First-principles data

catangasite (Ca3Ga3O14Si2Ta)
functional: HSE06
atomic volume: 12.4 Å³ per atom
experimental value: volume 12.35 Å³/atom (diffraction)

Br4Cu2LiTl (space group I222, #23)
functional: MS-PBEl
atomic volume: 31.1 Å³ per atom

D022 Al3Nb, -2.4% biaxial strain in the (110) plane
functional: r2SCAN
atomic volume: 15.1 Å³ per atom

BaSbBiO6 (space group P312)
functional: PBEsol+U
atomic volume: 16.5 Å³ per atom

AsPRu4Si2Sr2 (space group Amm2, #38), -1% uniaxial strain along [010]
functional: PBEsol
atomic volume: 17.6 Å³ per atom

ZnCdSi2P3As (space group P1)
functional: PBEsol
atomic volume: 20.4 Å³ per atom

SrCdZn2Si2 (space group P-3m1)
functional: BEEF-vdW
atomic volume: 21.3 Å³ per atom

Zr6CuSn (space group Pm-3)
functional: SG4
atomic volume: 20.6 Å³ per atom

NaInSe2 (space group R-3m)
functional: vdW-DF2
atomic volume: 27.0 Å³ per atom
experimental value: volume 23.79 Å³/atom (diffraction)

half-Heusler ScAuSn (space group F-43m), -2% uniaxial strain along [001]
functional: PBEsol
atomic volume: 21.9 Å³ per atom
experimental value: unstrained ScAuSn (F-43m): volume 22.04 Å³/atom (diffraction)

Ba2NiAgN (space group P4/mmm)
functional: SOGGA
atomic volume: 22.7 Å³ per atom

CuSb2Sn (space group Cmmm, #65)
functional: PET-MAD-S 1.6 (machine-learned potential)
atomic volume: 24.1 Å³ per atom

CdPbGeO4 (space group Pmc21), +0.8% biaxial strain in the (100) plane
functional: r2SCAN
atomic volume: 14.1 Å³ per atom

Cl2Cs2K2O (space group I4/mmm, #139)
functional: r2SCAN
atomic volume: 33.3 Å³ per atom

GeO4Zr (space group I4_1/amd, #141)
functional: optB88-vdW
atomic volume: 12.2 Å³ per atom
experimental value: GeO4Zr (I41/a): volume 10.41 Å³/atom (diffraction)

Bi2O2Te (space group I4/mmm, #139)
functional: TM
atomic volume: 20.0 Å³ per atom

scheelite-type O4VY
functional: r2SCAN
atomic volume: 11.8 Å³ per atom
experimental value: O4VY (I41/amd): volume 13.28 Å³/atom (diffraction)

BaO (space group P6_3/mmc, #194), started as wurtzite
functional: LDA
atomic volume: 23.4 Å³ per atom

CdZr2 (space group P6_3/mmc, #194)
functional: r2SCAN
atomic volume: 22.2 Å³ per atom

LaRh2SiAs (space group I4mm)
functional: PET-OMAD-S (machine-learned potential)
atomic volume: 17.5 Å³ per atom

Lu3TaN4 (space group Cmmm)
functional: r2SCAN
atomic volume: 12.3 Å³ per atom

Cu2GeSTe3Zn (space group Cm, #8), +3.6% uniaxial strain along [010]
functional: PBEsol
atomic volume: 24.6 Å³ per atom

GaIn4N5 (space group R3m, #160)
functional: r2SCAN
atomic volume: 14.8 Å³ per atom

FeV2 (space group P-3m1, #164), at 7.5 GPa
functional: HISS
atomic volume: 11.4 Å³ per atom